Simulation summary

According to LDA, As substituting for Se in Tl3VSe4 in I-43m (6.25% As) has a total spin moment m$_s$ of the cell of 0.981 μB and a largest atomic spin magnetic moment of 0.347 μB.
According to PBE, Zn substituting for Ga (site 1 of 4) in a sheet of In$_2$Ga$_4$SeS$_5$ (substituted fraction x = 1/12) has an a-axis length of 3.768 Å, a lattice parameter b of 19.62 Å, a distance between the outermost atomic planes of 5.205 Å, an average distance from the impurity site to the 4 nearest atoms of 2.466 Å and a per-atom area change ΔA/A$_0$ of 0.797 %.
According to HSE06@PBE, the (11$\bar{2}$0) surface of ilmenite-type LiTaO$_3$ (film thickness 10.5 Å) has a calculated minimum vertical band gap of 5.980 eV. Experimentally, bulk LiTaO3 (R3c) has a smallest direct gap of 4.9 eV (298 K).
According to PBE, the (100) surface of ordered TaAs$_{0.5}$P$_{0.5}$ in Imm2 (film thickness 6.7 Å) (remark: doubtful: it includes the strain energy of another functional's geometry) has a surface energy per unit area of 2.4 J/m².
At the PBE level, a neutral N vacancy (next to 6 Ti) in Ti$_2$NbMoN$_4$ in P3m1 (supercell of 32 atoms) shows an average nearest-neighbor outward relaxation at the defect site of 0.051 Å and a max. displacement of host atoms of 0.056 Å.
At the GFN1-xTB (tight binding) level, ordered MoS$_{1.5}$Se$_{0.5}$ in P2$_1$/m (remark: doubtful: it relaxed to a cell whose proportions differ from the given one's by over 8%) shows a calculated largest gap near E$_F$ of 1.041 eV and a calculated highest occupied to lowest unoccupied eigenvalue gap of 1.041 eV. Experiment gives MoS1.5Se0.5 (alloy, P63/mmc) an optical gap of 1.79 eV (1 layer, photoluminescence).
According to PBE, the (0001) surface of corundum-type Ga$_2$O$_3$ (film thickness 4.5 Å) has a calculated E$_g$ of 2.2 eV. Measurements on bulk Ga2O3 (α, corundum, R-3c) find a band gap of 5.1 eV.
According to PBEsol, the (11-20) surface of PbSnSSe in R3m (6.3 Å film) has an ionization potential (IP) of 4.3 eV.